First-principles data

[GGA-PBEsol] ordered Ta₀.₇₅Nb₀.₂₅C (space group I4/mmm, #139): lattice constant a = 4.443 Å, cell parameter along the c axis = 8.883 Å, theoretical density = 12.95 g/cc, nearest-neighbor distance averaged over all atoms = 2.216 Å
[GGA-PBEsol] hcp strontium: lattice constant a = 4.179 Å, cell parameter along the c axis = 6.921 Å, theoretical density = 2.779 g/cc, nearest-neighbor distance averaged over all atoms = 4.179 Å; vs experiment: a = 4.28, c = 7.05 Å (β, hcp, high-temperature phase, stable above 486 K), density = 2.55 g/cm³ (hcp, 521 K, X-ray)
[GGA-PBEsol] HgZnSSe (space group R3m): lattice constant a = 4.028 Å, cell parameter along the c axis = 20.27 Å, theoretical density = 6.593 g/cc, nearest-neighbor distance averaged over all atoms = 2.439 Å
[r²SCAN] ScGa₂AlN₄ (space group Cmmm, #65): lattice constant a = 6.030 Å, unit-cell parameter b = 8.473 Å, cell parameter along the c axis = 3.021 Å, theoretical density = 5.754 g/cc, nearest-neighbor distance averaged over all atoms = 2.082 Å
[GGA-PBEsol] 3R-calcium disilicide (space group R3̄m, #166), at p = 2 GPa: lattice constant a = 3.775 Å, cell parameter along the c axis = 15.51 Å, theoretical density = 2.506 g/cc, nearest-neighbor distance averaged over all atoms = 2.600 Å, shortest Ca nearest-neighbour distance = 3.024 Å, maximum first-shell Ca–neighbour separation r_max = 3.071 Å; vs experiment: CaSi2 (3-layer polytype, R-3m) at ambient pressure: a = 3.825, c = 15.882 Å (powder X-ray diffraction); CaSi2 (C12, R-3m) at ambient pressure: density = 2.5 g/cm³
[GGA-PBEsol] NbCo₂Al (space group P4/mmm, #123): lattice constant a = 2.766 Å, cell parameter along the c axis = 6.509 Å, theoretical density = 7.929 g/cc, nearest-neighbor distance averaged over all atoms = 2.497 Å
[r²SCAN] K₄ZnAs₂ (space group R3̄m, #166), at p = 1.5 GPa: lattice constant a = 5.579 Å, cell parameter along the c axis = 26.32 Å, theoretical density = 2.610 g/cc, nearest-neighbor distance averaged over all atoms = 2.854 Å, shortest K nearest-neighbour distance = 3.223 Å, maximum first-shell K–neighbour separation r_max = 3.905 Å; vs experiment: K4ZnAs2 (R-3m) at ambient pressure: a = 5.753, c = 26.866 Å (293 K, diffraction)
[GGA-PBEsol] B1 tantalum carbide: lattice constant a = 4.440 Å, theoretical density = 14.65 g/cc, nearest-neighbor distance averaged over all atoms = 2.220 Å; vs experiment: a = 4.45 Å, density = 14.5 g/cm³ (NaCl type, X-ray density)
[r²SCAN] SrRh2 (space group Fd-3m): lattice constant a = 7.690 Å, theoretical density = 8.571 g/cc, nearest-neighbor distance averaged over all atoms = 2.875 Å; vs experiment: a = 7.706 Å (C15), density = 8.605 g/cm³ (Cu2Mg type (C15))
[GGA-PBEsol] sodium titanium disulfide (space group R3̄m, #166): lattice constant a = 3.473 Å, cell parameter along the c axis = 20.08 Å, theoretical density = 3.205 g/cc, nearest-neighbor distance averaged over all atoms = 2.539 Å; vs experiment: a = 3.469, c = 20.58 Å (diffraction)
[GGA-PBEsol] thallium bismuth selenide (space group C2/m, #12): lattice constant a = 7.345 Å, unit-cell parameter b = 4.242 Å, cell parameter along the c axis = 7.784 Å, theoretical density = 8.244 g/cc, nearest-neighbor distance averaged over all atoms = 3.011 Å, average distance from Se to its 6 nearest neighbors = 3.071 Å
[GGA-PBEsol] rocksalt magnesium selenide (space group Fm3̄m, #225): lattice constant a = 5.448 Å, theoretical density = 4.242 g/cc, nearest-neighbor distance averaged over all atoms = 2.724 Å; vs experiment: a = 5.45 Å (rock-salt, 298 K), density = 4.21 g/cm³ (rock salt)
[GGA-PBEsol] TiMo₃ (space group Cmmm, #65): lattice constant a = 3.123 Å, unit-cell parameter b = 4.478 Å, cell parameter along the c axis = 8.785 Å, theoretical density = 9.075 g/cc, nearest-neighbor distance averaged over all atoms = 2.689 Å
[GGA-PBEsol] AlBNAs (space group R3m, #160), -3% [0001] uniaxial strain: lattice constant a = 3.259 Å, cell parameter along the c axis = 15.76 Å, theoretical density = 4.356 g/cc, nearest-neighbor distance averaged over all atoms = 1.779 Å, shortest Al nearest-neighbour distance = 1.946 Å, maximum first-shell Al–neighbour separation r_max = 1.946 Å
[r²SCAN] zincblende Si₀.₅Ge₀.₅ (space group F4̄3m, #216): lattice constant a = 5.545 Å, theoretical density = 3.924 g/cc, nearest-neighbor distance averaged over all atoms = 2.401 Å, average distance from Ge to its 4 nearest neighbors = 2.401 Å
[GGA-PBEsol] tetragonal zirconium dihydride: lattice constant a = 3.517 Å, cell parameter along the c axis = 4.332 Å, theoretical density = 5.779 g/cc, nearest-neighbor distance averaged over all atoms = 2.065 Å, shortest Zr nearest-neighbour distance = 2.065 Å, maximum first-shell Zr–neighbour separation r_max = 2.065 Å; vs experiment: a = 3.52, c = 4.45 Å (tetragonal), density = 5.61 g/cm³ (fct)
[GGA-PBEsol] tetragonal PTO, at p = 10 GPa: lattice constant a = 3.847 Å, theoretical density = 8.695 g/cc, nearest-neighbor distance averaged over all atoms = 2.014 Å, shortest O nearest-neighbour distance = 1.821 Å, maximum first-shell O–neighbour separation r_max = 1.933 Å; vs experiment: PbTiO3 (perovskite, P4mm) at ambient pressure: density = 8.014 g/cm³ (from unit-cell volume); PbTiO3 (tetragonal perovskite (E2_1), P4mm) at ambient pressure: a = 3.9, c = 4.14 Å
[GGA-PBEsol] BaMg₂Sb₂ (space group P3̄m1, #164), (0001) biaxial strain, ε = -1.6%: lattice constant a = 4.686 Å, cell parameter along the c axis = 8.145 Å, theoretical density = 4.605 g/cc, nearest-neighbor distance averaged over all atoms = 2.977 Å, shortest Sb nearest-neighbour distance = 2.856 Å, maximum first-shell Sb–neighbour separation r_max = 2.907 Å; vs experiment: unstrained BaMg2Sb2 (Al2CaSi2 type, P-3m1): density = 4.47 g/cm³ (X-ray density); unstrained BaMg2Sb2 (P-3m1): a = 4.768, c = 8.129 Å (polycrystal, powder X-ray diffraction)
[GGA-PBEsol] BaAlGeH (space group P3m1, #156), at p = 2 GPa: lattice constant a = 4.298 Å, cell parameter along the c axis = 4.985 Å, theoretical density = 4.956 g/cc, nearest-neighbor distance averaged over all atoms = 2.133 Å, shortest Al nearest-neighbour distance = 1.735 Å, maximum first-shell Al–neighbour separation r_max = 1.735 Å; vs experiment: BaAlGeH (P3m1) at ambient pressure: a = 4.345, c = 5.216 Å (300 K, diffraction)
[r²SCAN] beta1-Cu₃Al (space group Fm3̄m, #225): lattice constant a = 5.782 Å, theoretical density = 7.477 g/cc, nearest-neighbor distance averaged over all atoms = 2.504 Å; vs experiment: a = 5.84 Å (β1, BiF3 type, listed for 300-600 C)
[GGA-PBEsol] hcp Cd (space group P63/mmc): lattice constant a = 2.967 Å, cell parameter along the c axis = 5.479 Å, theoretical density = 8.936 g/cc, nearest-neighbor distance averaged over all atoms = 2.967 Å, shortest Cd nearest-neighbour distance = 2.967 Å, maximum first-shell Cd–neighbour separation r_max = 3.231 Å; vs experiment: a = 2.979, c = 5.618 Å (HCP), density = 8650 kg/m³, or 8.65 g/cm³ (hcp, 293 K)
[GGA-PBEsol] gallium antimonide-I, at p = 2 GPa: lattice constant a = 6.037 Å, theoretical density = 5.780 g/cc, nearest-neighbor distance averaged over all atoms = 2.614 Å, shortest Sb nearest-neighbour distance = 2.614 Å, maximum first-shell Sb–neighbour separation r_max = 2.614 Å, volumetric strain = -3.448 %; vs experiment: GaSb (F-43m) at ambient pressure: density = 5.61 g/cm³ (300 K); GaSb (zincblende, F-43m) at ambient pressure: a = 6.096 Å (300 K)
[GGA-PBEsol] B2 MgPd: lattice constant a = 3.145 Å, theoretical density = 6.979 g/cc, nearest-neighbor distance averaged over all atoms = 2.724 Å; vs experiment: a = 3.16 Å (diffraction)
[GGA-PBEsol] BeZnS2 (space group R3m): lattice constant a = 3.608 Å, cell parameter along the c axis = 17.76 Å, theoretical density = 3.446 g/cc, nearest-neighbor distance averaged over all atoms = 2.152 Å, shortest Be nearest-neighbour distance = 2.080 Å, maximum first-shell Be–neighbour separation r_max = 2.177 Å
[GGA-PBEsol] NbMo₂ (space group P3̄m1, #164): lattice constant a = 4.468 Å, cell parameter along the c axis = 2.769 Å, theoretical density = 9.881 g/cc, nearest-neighbor distance averaged over all atoms = 2.735 Å
[GGA-PBEsol] zincblende zinc sulphide (space group F4̄3m, #216), -1.6% [111] uniaxial strain: lattice constant a = 5.341 Å, theoretical density = 4.249 g/cc, nearest-neighbor distance averaged over all atoms = 2.306 Å, shortest S nearest-neighbour distance = 2.306 Å, maximum first-shell S–neighbour separation r_max = 2.315 Å, average lateral strain = 0.406 %; vs experiment: unstrained ZnS (β (cubic), F-43m): density = 4.1 g/cm³ (theoretical density); unstrained ZnS (β, F-43m): a = 5.42 Å
[GGA-PBEsol] Cs₂NaInF₆ (space group Fm3̄m, #225): lattice constant a = 8.871 Å, theoretical density = 4.926 g/cc, nearest-neighbor distance averaged over all atoms = 2.326 Å; vs experiment: a = 8.905 Å (diffraction), density = 4.87 g/cm³ (K2NaCrF6 type, X-ray density)
[r²SCAN] CdHgSe2 (space group P3m1): lattice constant a = 4.363 Å, cell parameter along the c axis = 7.116 Å, theoretical density = 6.667 g/cc, nearest-neighbor distance averaged over all atoms = 2.667 Å
[GGA-PBEsol] B2 cobalt aluminide (space group Pm3̄m, #221), at p = 10 GPa: lattice constant a = 2.779 Å, theoretical density = 6.647 g/cc, nearest-neighbor distance averaged over all atoms = 2.407 Å, shortest Al nearest-neighbour distance = 2.407 Å, maximum first-shell Al–neighbour separation r_max = 2.407 Å, volumetric strain = -4.568 %; vs experiment: CoAl (CsCl type, Pm-3m) at ambient pressure: a = 2.85 Å; CoAl (Pm-3m) at ambient pressure: density = 6.04 g/cm³
[GGA-PBEsol] KNa₂Sb (space group Fm3̄m, #225), at p = 6 GPa: lattice constant a = 7.208 Å, theoretical density = 3.669 g/cc, nearest-neighbor distance averaged over all atoms = 3.121 Å, shortest K nearest-neighbour distance = 3.121 Å, maximum first-shell K–neighbour separation r_max = 3.121 Å, volumetric strain = -17.55 %; vs experiment: KNa2Sb (Fm-3m) at ambient pressure: a = 7.727 Å (X-ray diffraction)
[GGA-PBEsol] ZrWC2 (space group P-6m2): lattice constant a = 3.097 Å, cell parameter along the c axis = 5.392 Å, theoretical density = 11.09 g/cc, nearest-neighbor distance averaged over all atoms = 2.207 Å
[r²SCAN] K₂MgCl₄ (space group I4/mmm, #139): lattice constant a = 4.924 Å, cell parameter along the c axis = 15.60 Å, theoretical density = 2.145 g/cc, nearest-neighbor distance averaged over all atoms = 2.651 Å; vs experiment: a = 4.94 Å (single crystal, single-crystal X-ray diffraction)